Formula  Symmetry  System  Theory  Result  measured
bct In  -  -  DFT-r2SCAN  ρ 7.237 g/cm^3  density = 7.3 g/cm³ (face-centred tetragonal, 293.2 K)
monoclinic LiS4ScV  P2/m, #10  -  DFT-PBEsol  ρ 3.112 g/cm^3; mean NN distance 2.423 Å; cell length a 5.950 Å; cell length b 3.460 Å; c 6.284 Å; angle between the a and c axes of the conventional cell 107.6 degrees  -
trigonal Ga4SSe2Te  P3m1, #156  P3m1 order with 12% unlike pairs  PBE+D3(BJ)  ρ 4.967 g/cm^3; mean NN distance 2.467 Å; cell length a 3.812 Å; c 31.69 Å  -
orthorhombic HfSi4Zr3  Pmmm, #47  -  DFT-PBEsol  ρ 6.743 g/cm^3; mean NN distance 2.727 Å; cell length a 3.877 Å; cell length b 4.663 Å; c 7.689 Å; mean Zr-site bond distance (CN = 12) 2.929 Å  -
monoclinic B3N2P2Sb  Pm, #6  at 20 GPa  DFT-PBEsol  ρ 5.257 g/cm^3; mean NN distance 1.733 Å; average distance from the B site to the atoms in its nearest-neighbour shell 1.560 Å  -
orthorhombic BC7K  Amm2, #38  -  DFT-PBEsol  ρ 1.896 g/cm^3; mean NN distance 1.615 Å; cell length a 5.304 Å; cell length b 5.052 Å; c 8.756 Å; mean K-site bond distance (CN = 12) 3.034 Å  -
hexagonal Mo3S8W  P-6m2, #187  -  rev-vdW-DF2  ρ 5.636 g/cm^3; mean NN distance 2.411 Å; cell length a 3.168 Å; c 24.69 Å; mean S-site bond distance (CN = 3) 2.411 Å  -
cubic Ge3Si5  P-43m, #215  -2.25% uniaxial strain along [110]  DFT-PBEsol  ρ 3.572 g/cm^3; mean NN distance 2.365 Å; shortest Ge nearest-neighbour distance 2.384 Å; first-shell Ge bond distance (max.) 2.400 Å; mean transverse normal strain 0.474 %  -
wurtzite BeSe  -  -  DFT-PBEsol  ρ 4.320 g/cm^3; mean NN distance 2.220 Å; cell length a 3.618 Å; c 5.968 Å; mean Be-site bond distance (CN = 4) 2.223 Å  BeSe (sphalerite, F-43m): density = 4.315 g/cm³
cubic InLi2Pb  Fm-3m, #225  -  DFT-PBE  ρ 6.591 g/cm^3; mean NN distance 3.018 Å; cell length a 6.969 Å; mean Pb-site bond distance (CN = 8) 3.018 Å  -
orthorhombic Al6NbW  Cmmm, #65  -  DFT-r2SCAN  ρ 5.973 g/cm^3; mean NN distance 2.689 Å; cell length a 5.383 Å; cell length b 8.409 Å; c 5.388 Å; mean W-site bond distance (CN = 12) 2.787 Å  -
cubic Cl6K2NaSb  Fm-3m, #225  -  DFT-r2SCAN  ρ 2.427 g/cm^3; mean NN distance 2.857 Å; cell length a 10.60 Å; mean Na-site bond distance (CN = 6) 2.675 Å  -
orthorhombic GeSi3Ti4  Cmmm, #65  -  DFT-PBE  ρ 4.815 g/cm^3; mean NN distance 2.636 Å  -
monoclinic BN5Sc4  C2/m, #12  -  DFT-PBE  ρ 4.081 g/cm^3; mean NN distance 2.082 Å; cell length a 10.29 Å; cell length b 3.013 Å; c 7.581 Å; angle between the a and c axes of the conventional cell 115.5 degrees  -
tetragonal O2Ti  P4_2/nmc, #137  -  DFT-PBEsol  ρ 4.573 g/cm^3; mean NN distance 1.891 Å; cell length a 3.366 Å; c 5.120 Å; mean Ti-site bond distance (CN = 4) 1.891 Å  O2Ti (tetragonal): density = 4.26 g/cm³ (colourless tetragonal form)
simple cubic Bi  Pm-3m  -  DFT-PBE  ρ 9.863 g/cm^3; mean NN distance 3.277 Å; cell length a 3.277 Å; minimum distance from Bi to any other atom 3.277 Å  Bi (trigonal, R-3m): density = 9.79 g/cm³ (single crystal, 295 K)
trigonal NbO6Zr2  P-3m1, #164  -  DFT-PBE  ρ 6.271 g/cm^3; mean NN distance 2.183 Å; cell length a 3.592 Å; c 8.798 Å; mean Nb-site bond distance (CN = 8) 2.174 Å  -
monoclinic BRu2Sb  P2_1, #4  -  DFT-PBE  ρ 9.060 g/cm^3; mean NN distance 2.263 Å; cell length a 4.297 Å; cell length b 5.088 Å; c 5.612 Å; angle between the a and c axes of the conventional cell 90.73 degrees  -
rhombohedral Mg2SSe  R-3m, #166  -  DFT-PBE  ρ 3.434 g/cm^3; mean NN distance 2.665 Å; cell length a 3.793 Å; c 18.59 Å; mean Mg-site bond distance (CN = 6) 2.683 Å  -
cubic InMo4Se8  F-43m, #216  -1.5% uniaxial strain along [110]  DFT-PBEsol  ρ 6.965 g/cm^3; mean NN distance 2.489 Å; shortest In nearest-neighbour distance 2.528 Å; first-shell In bond distance (max.) 2.531 Å  -
orthorhombic HfSi4Ta  Pmma, #51  -  DFT (LDA)  ρ 8.672 g/cm^3; mean NN distance 2.524 Å; cell length a 3.606 Å; cell length b 3.568 Å; c 14.04 Å; mean Hf-site bond distance (CN = 10) 2.732 Å  -
orthorhombic GeTe  -  -  rev-vdW-DF2  ρ 6.141 g/cm^3; mean NN distance 2.902 Å; cell length a 12.00 Å; cell length b 4.228 Å; c 4.268 Å; mean Te-site bond distance (CN = 3) 2.913 Å  GeTe (R3m): density = 6.14 g/cm³
rhombohedral Hg2SSe  R3m, #160  -  DFT-PBEsol  ρ 7.808 g/cm^3; mean NN distance 2.575 Å; cell length a 4.251 Å; c 20.88 Å; mean Hg-site bond distance (CN = 4) 2.607 Å  -
rhombohedral Mg5STe4  R3m, #160  -  DFT-PBE  ρ 3.449 g/cm^3; mean NN distance 2.703 Å; cell length a 4.481 Å; c 55.16 Å; mean Mg-site bond distance (CN = 4) 2.752 Å  -
PbGe  P63mc  at 4.5 GPa  DFT-PBE  ρ 7.752 g/cm^3; mean NN distance 2.687 Å; minimum distance from Pb to any other atom 2.687 Å  -
tetragonal CoGePd  P4/nmm, #129  -  DFT-PBEsol  ρ 9.915 g/cm^3; mean NN distance 2.380 Å; cell length a 3.571 Å; c 6.250 Å; mean Co-site bond distance (CN = 12) 2.586 Å  -
rhombohedral IrNiRu2Si8  R3m, #160  -  DFT-PBE  ρ 6.312 g/cm^3; mean NN distance 2.412 Å; cell length a 3.887 Å; c 40.87 Å; mean Ir-site bond distance (CN = 8) 2.467 Å  -
tetragonal AuGaO2  P4mm, #99  -  r²SCAN+rVV10  ρ 8.957 g/cm^3; mean NN distance 2.121 Å; cell length a 4.210 Å; c 3.125 Å; mean Au-site bond distance (CN = 4) 2.128 Å  -
orthorhombic Se5Ta2  Cmmm, #65  -  DFT-r2SCAN  ρ 6.321 g/cm^3; mean NN distance 2.502 Å; cell length a 5.136 Å; cell length b 15.56 Å; c 4.977 Å; average distance from the Se site to the atoms in its nearest-neighbour shell 2.541 Å  -
tetragonal Cu2IN  I-4m2, #119  -  DFT (LDA)  ρ 5.993 g/cm^3; mean NN distance 2.002 Å; cell length a 3.531 Å; c 11.91 Å; mean I-site bond distance (CN = 4) 3.018 Å  -
monoclinic HfNb2O8Zr  Pm, #6  -  DFT-PBE  ρ 7.138 g/cm^3; mean NN distance 2.083 Å; cell length a 5.402 Å; cell length b 3.321 Å; c 7.899 Å; angle between the a and c axes of the conventional cell 106.7 degrees  -
L10 PtFe  P4/mmm  -  DFT-PBE  ρ 14.89 g/cm^3; mean NN distance 2.695 Å; cell length a 2.726 Å; c 3.767 Å; mean Pt-site bond distance (CN = 12) 2.705 Å  a = 2.724, c = 3.72 Å (X-ray diffraction); PtFe (tetraferroplatinum, P4/mmm): density = 15.07 g/cm³